* quartz (silica) (P3121): rigid-ion Morse (force field) mean atomic volume 13 Å3/atom; vs expt.: volume = 12.55 Å³/atom (diffraction)
* ordered In0.25Ga0.75S (R3m), pressure: 2 GPa: r2SCAN+D3(BJ) mean atomic volume 22 Å3/atom